Simulation summary

In the lab, Pd(IO3)2 (Pbca) shows a volume of 14.76 Å³/atom (293 K, diffraction). When orthorhombic Pd(IO3)2 (palladium iodate) in No. 61 is calculated with r2SCAN+D4, the mean atomic volume is 14.7 A^3/atom.
When Rb2CO3 (P21/c) is measured, the volume is 17.98 Å³/atom (diffraction). We ran optB88-vdW on monoclinic Rb2CO3 (rubidium carbonate) in No. 14 and found that its mean atomic volume is 17.6 A^3/atom.
Experiment gives Th3N4 (R-3m) a volume of 16.94 Å³/atom (diffraction). When rhombohedral Th3N4 (thorium(IV) nitride) in No. 166 is calculated with DFT-HSE06, the mean atomic volume is 16.8 A^3/atom.
As measured, Cu2ZnSiS4 (Pmn21) has a volume of 18.26 Å³/atom (296 K, diffraction). We ran r2SCAN-L on Cu2ZnSiS4 in Pmn21 and found that its mean atomic volume is 18.0 A^3/atom.
Experimentally, Cr5B3 (I4/mcm) has a volume of 9.91 Å³/atom (diffraction). When tetragonal Cr5B3 in No. 140 is calculated with vdW-DF3-opt2, the mean atomic volume is 9.1 A^3/atom.
Experiment gives P2Se5 (P21/c) a volume of 26.97 Å³/atom (295 K, diffraction). We ran rev-vdW-DF2 on monoclinic P2Se5 (phosphorus pentaselenide) in No. 14 and found that its mean atomic volume is 25.8 A^3/atom.
In the lab, CuSc (Pm-3m) shows a volume of 17.26 Å³/atom (diffraction). When B2 CuSc is calculated with rev-vdW-DF2, the mean atomic volume is 16.9 A^3/atom.
Experiment gives Bi2Ge3O9 (P63/m) a volume of 14.86 Å³/atom (diffraction). We ran DFT-r2SCAN on hexagonal Bi2Ge3O9 in No. 176 and found that its mean atomic volume is 15.0 A^3/atom.
We ran DFT-r2SCAN on D022 TiAl3 in I4/mmm and found that its mean atomic volume is 15.6 A^3/atom.
When ZrGeTe4 (Cmc21) is measured, the volume is 29.04 Å³/atom (150 K, diffraction). We ran vdW-DF2 on ZrGeTe4 in Cmc21 and found that its mean atomic volume is 34.9 A^3/atom.
In the lab, CaB6 (Pm-3m) shows a volume of 10.17 Å³/atom (diffraction). We ran r2SCAN+rVV10 on cubic CaB6 (calcium hexaboride) in No. 221 and found that its mean atomic volume is 10.1 A^3/atom.
In experiments on FeSb2S4 (Pnma), the volume is 21.77 Å³/atom (diffraction). When berthierite (FeSb2S4) is calculated with LAK, the mean atomic volume is 24.4 A^3/atom.
When K3B6O10Br (R3m) is measured, the volume is 13.12 Å³/atom (296 K, diffraction). We ran DFT-PBE on rhombohedral K3B6O10Br in No. 160 and found that its mean atomic volume is 13.6 A^3/atom.
Experiment gives Sn2ZnNa2S6 (Fdd2) a volume of 25.28 Å³/atom (293 K, diffraction). We ran rev-vdW-DF2 on orthorhombic Sn2ZnNa2S6 in No. 43 and found that its mean atomic volume is 25.4 A^3/atom.
Experimentally, PbHfO3 (Pbam) has a volume of 14.12 Å³/atom (diffraction). When PbHfO3 in Pbam is calculated with optB86b-vdW, the mean atomic volume is 14.1 A^3/atom.
In the lab, YbSe (Fm-3m) shows a volume of 26.09 Å³/atom (diffraction). When NaCl-type ytterbium monoselenide is calculated with RPBE, the mean atomic volume is 26.4 A^3/atom.
Measurements on LaSe (Fm-3m) find a volume of 27.60 Å³/atom (diffraction). When rock-salt lanthanum monoselenide in No. 225 is calculated with PBE+D3, the mean atomic volume is 27.5 A^3/atom.
In the lab, HfN (Fm-3m) shows a volume of 11.53 Å³/atom (diffraction). When rock-salt HfN in Fm-3m is calculated with rVV10, the mean atomic volume is 12.0 A^3/atom.
We ran PBE0 on CsCl-type AlIr and found that its mean atomic volume is 13.3 A^3/atom.
Experiment gives V2NaO5 (Pmmn) a volume of 12.25 Å³/atom (295 K, diffraction). When α′-V2NaO5 is calculated with DFT (LDA), the mean atomic volume is 11.2 A^3/atom.
Experimentally, LuPrSe3 (Cmcm) has a volume of 25.67 Å³/atom (193 K, diffraction). When orthorhombic LuPrSe3 in No. 63 is calculated with SCAN, the mean atomic volume is 26.2 A^3/atom.
When NaLuS2 (R-3m) is measured, the volume is 21.69 Å³/atom (300 K, diffraction). We ran vdW-DF-cx on rhombohedral NaLuS2 (sodium lutetium sulfide) in No. 166 and found that its mean atomic volume is 21.4 A^3/atom.
As measured, Cr3Ga (Pm-3n) has a volume of 12.58 Å³/atom (diffraction). When A15 Cr3Ga in Pm-3n is calculated with MACE-MPA-0 (a learned potential that was trained on PBE), at its own relaxed structure and not DFT's, the mean atomic volume is 12.3 A^3/atom.
In the lab, TiBaSi3O9 (P-6c2) shows a volume of 13.31 Å³/atom (diffraction). When benitoite (TiBaSi3O9) is calculated with r2SCAN+rVV10, the mean atomic volume is 13.3 A^3/atom.